Task: estimate the HSE06 result for the (010) surface of ZnTe in Pmmn (13.2 Å film).
Answer: calculated lowest direct band-gap energy E_dir 2.369 eV
In the lab, bulk ZnTe (cubic, F-43m) shows a band gap of 2.28 eV (300 K, direct).

Q: What does HSE06 give for TlO₄Br (001) in No. 62 (7.6 Å film)?
A: The calculated lowest direct band-gap energy E_dir is 5.035 eV.

Task: estimate the r2SCAN result for the (10-10) surface of TlNO2 in P3121 (11.1 Å film).
Answer: calculated lowest direct band-gap energy E_dir 1.921 eV

Q: What does HSE06 give for BeGeN₂ (100) in No. 33 (10.3 Å film)?
A: The calculated lowest direct band-gap energy E_dir is 2.721 eV.
In experiments on bulk BeGeN2 (Pmc21), the band gap is 4.9 eV (powder, diffuse reflectance).

Task: estimate the HSE06 result for CoLaN₃ (010) in No. 12 (6.0 Å film).
Answer: calculated lowest direct band-gap energy E_dir 0.845 eV

Task: estimate the HSE06 result for CuBaPS₄ (100) in No. 82 (6.8 Å film).
Answer: calculated lowest direct band-gap energy E_dir 3.615 eV

Q: What does HSE06 give for the (11-20) surface of LaTlSeTe in R3m (8.9 Å film)?
A: The calculated lowest direct band-gap energy E_dir is 2.580 eV.

Q: What does SCAN+rVV10 give for SnPb₂S₂Te (101̄0) in No. 164 (3.7 Å film) (remark: doubtful: the cell's symmetry or starting geometry may have kept it from a lower structure)?
A: The calculated lowest direct band-gap energy E_dir is 0.306 eV.

Task: estimate the HSE06@PBE result for Sn₃S₄Se₂ in No. 12.
Answer: calculated lowest direct band-gap energy E_dir 1.746 eV

Q: What does HSEsol+SOC give for Zn₃Mg₂Se₄Te (112̄0) in No. 160 (4.1 Å film)?
A: The calculated lowest direct band-gap energy E_dir is 3.353 eV.

Q: What does HISS give for ScAsS (100) in No. 129 (10.9 Å film)?
A: The calculated lowest direct band-gap energy E_dir is 1.178 eV.

Q: What does HISS give for RaAs₂O₆ (101̄1) in No. 162 (7.0 Å film)?
A: The calculated lowest direct band-gap energy E_dir is 5.985 eV.